1. I₆NaU (C2): r2SCAN+U average volume per atom 45.5 Å3/atom
2. InY₄Zn (P4/mmm): DFT (r2SCAN) average volume per atom 27.8 Å3/atom
3. CuIrNiSr (R3m): DFT (r2SCAN) average volume per atom 19.5 Å3/atom
4. BiTeY (P4/nmm): r2SCAN+rVV10 average volume per atom 29.5 Å3/atom
5. AgVP2O7 (P21/c): r2SCAN+U average volume per atom 12.0 Å3/atom
6. Ba8Ag2Si (Cm): DFT (r2SCAN) average volume per atom 48.9 Å3/atom
7. LaCoGe3 (I4mm): DFT (r2SCAN) average volume per atom 18.6 Å3/atom [experiment: volume = 18.67 Å³/atom (diffraction)]
8. Ba₂Bi₅Rh₃ (Ibam): r2SCAN+rVV10 average volume per atom 26.7 Å3/atom
9. AlN₂SnTi₄ (P6̄m2): DFT (r2SCAN) average volume per atom 13.7 Å3/atom
10. LaPdRuSi₂ (I4̄m2): DFT (r2SCAN) average volume per atom 17.9 Å3/atom
11. AcCs₂O₁₂U₃ (R3̄m): DFT (r2SCAN) average volume per atom 19.5 Å3/atom
12. B₃HfV (Cmcm): DFT (r2SCAN) average volume per atom 9.6 Å3/atom
13. Ca₃Ge₅ (Cmcm): DFT (r2SCAN) average volume per atom 22.5 Å3/atom
14. Np₃S₈TiTl₃ (R3̄m): r2SCAN+rVV10 average volume per atom 27.0 Å3/atom
15. TiCoIrPt (Pmmm): DFT (r2SCAN) average volume per atom 13.8 Å3/atom
16. Ge₂RbSr (Cmcm): DFT (r2SCAN) average volume per atom 33.4 Å3/atom